| Crystal | Symmetry | System | measured | Functional | Remark | Result |
|---|---|---|---|---|---|---|
| GaIn2BP4 | Pm | +3% shear deformation between [010] and [001] | - | GGA-PBE | doubtful: the gap is so narrow that the bands may be inverted | conduction-band effective mass 0.16 m_0 |
| B3Al5N8 | Pm | - | - | SevenNet-0 (machine-learned potential) | - | incompressibility 239 GPa |
| γ-WO3 | - | - | a = 7.297, b = 7.528, c = 7.68 Å (monoclinic, powder, P21/n setting, XRD Rietveld refinement, on the paper's own axes), density 7.16 g/cm³ (specific gravity) | r²SCAN | - | a 7.570 Å; unit cell dimension b 7.350 Å; lattice parameter c 7.759 Å; calculated density 7.136 g/cc; angle β between the conventional lattice vectors a and c 91.00 ° |
| TaMoN2 | Pmm2 | - | - | GGA-PBE | - | incompressibility 338 GPa |
| BaAl2SnO6 | I-42m | - | - | r²SCAN | - | E_form -2.62 eV/atom |
| NiPtAl3 | P3m1 | - | - | GGA-PBEsol | - | mean atomic volume 14.7 Å³/atom |
| CSiO4 | P-6m2 | - | - | r²SCAN+D3(BJ) | doubtful | hole effective mass (harmonic mean over directions) 1.898 m_0 |
| TaNb3VN5 | R3m | - | - | PET-MAD-S 1.6 (machine-learned potential) | - | E_form -1.11 eV/atom |
| Cs2Pb2Cl3Br3 | Pmmm | - | CsPbBr1.5Cl1.5 (alloy, Pnma): band gap 2.72 eV | GGA-PBE | - | calculated bandgap 1.60 eV |
| SiGe2C | P-4m2 | - | - | GGA-PBEsol | - | mean density of states in a window of roughly ±0.2 eV centred on E_F 0.071 states/eV per atom |
| Li2GeMoO6 | R-3 | - | - | PET-MAD-S 1.6 (machine-learned potential) | - | mean atomic volume 9.4 Å³/atom |
| In2AlAs3 | Pm | - | - | MACE-MPA-0 (machine-learned potential) | - | incompressibility 59 GPa |